PtZnC4N4 [P42/mcm] (at 3 GPa) was studied in DFT-HSE06, where its theoretical lowest direct bandgap equals 5.065 eV. In5AlAs6 [P3m1] was studied in DFT-HSE06, where its theoretical lowest direct bandgap equals 0.671 eV. Within DFT-HSE06, Cs2KRbMg2Cd2Sb4 [Fmm2] is found to have a theoretical lowest direct bandgap of 0.897 eV and an orientationally averaged effective hole mass (harmonic average) of 0.401 mₑ. zircon-type yttrium orthovanadate (-1% biaxial strain in the (100) plane) was studied in SCAN+rVV10, where its theoretical lowest direct bandgap equals 3.422 eV. In experiments on unstrained YVO4 (I41/amd), the band gap is 3.8 eV. Within DFT (LDA), tetragonal yttrium niobate (at 8 GPa) is found to have a theoretical lowest direct bandgap of 4.012 eV. When YNbO4 (C2/c) is measured, the optical gap is 4.4 eV (at an unstated temperature, from Tauc plots of transmittance, on a single crystal). C3H8ClNO4 [P21/c] (at 1 GPa) was studied in HSE06+D3, where its theoretical lowest direct bandgap equals 8.384 eV. molybdenum hexafluoride [P-31m] (at 1 GPa) was studied in HSE06+D3, where its theoretical lowest direct bandgap equals 6.057 eV. Within DFT-PBEsol, YbLa2O4I [P4/mmm] (+2% biaxial strain in the (001) plane) (remark: 4f levels left out) is found to have a theoretical lowest direct bandgap of 2.701 eV. Within MVS, OsIn2 [Fddd] is found to have a theoretical lowest direct bandgap of 1.026 eV. PdO2F2 [P-1] was studied in evGW0@PBEsol, where its theoretical lowest direct bandgap equals 2.883 eV. Within DFT-HSE06, Pb2MgMoO6 [C2/m] is found to have a theoretical lowest direct bandgap of 3.062 eV and a median of the optical transition energies of 6.294 eV. Sr2YSbO6 [P21/c] (at 8 GPa) was studied in DFT-HSE06, where its theoretical lowest direct bandgap equals 6.310 eV. Rb2SBr4 [I4/mmm] (+4.5% shear strain between [100] and [001]) was studied in DFT (LDA), where its theoretical lowest direct bandgap equals 1.877 eV. Within DFT-HSE06, RbK4CuSb2 [R-3m] is found to have a theoretical lowest direct bandgap of 1.631 eV, a G_H of 5.28 GPa, a VRH Young's modulus of 14.51 GPa, an elastic constant C33 of 39.97 GPa, an elastic constant C44 of 1.29 GPa and a ν_H of 0.374. W2S2SeTe [P3m1] (-3% biaxial strain in the (0001) plane) was studied in PBE0@PBE, where its theoretical lowest direct bandgap equals 2.531 eV. Rb3ReO4 [Imm2] (+2.4% uniaxial strain along [001]) was studied in DFT-r2SCAN, where its theoretical lowest direct bandgap equals 2.181 eV. Within HSE12s, C17H10N5O8S4 [P-1] is found to have a theoretical lowest direct bandgap of 0.948 eV. Within DSH, Lu3Cu3SeS5 [P31m] is found to have a theoretical lowest direct bandgap of 3.478 eV. Within rSCAN, high tridymite (silicon dioxide) is found to have a theoretical lowest direct bandgap of 6.069 eV. Experimentally, SiO2 (P42/mnm) has an optical gap of 8.75 eV (single crystal, 290 K, optical absorption threshold). ScAuTe2 [R-3m] was studied in HISS (remark: doubtful), where its theoretical lowest direct bandgap equals 1.458 eV. Within sX-LDA, Al2PAs [R-3m] (on the lattice of Ga2PAs) is found to have a theoretical lowest direct bandgap of 0.881 eV. Within DD-PBE0, Na2InAlSe4 [I-4] is found to have a theoretical lowest direct bandgap of 3.209 eV. Li2HgSiSTe3 [Cm] was studied in DFT-PBEsol, where its theoretical lowest direct bandgap equals 0.712 eV. Cd6S2SeTe3 [Cm] (-2% biaxial strain in the (001) plane) was studied in evGW0@r²SCAN, where its theoretical lowest direct bandgap equals 1.230 eV.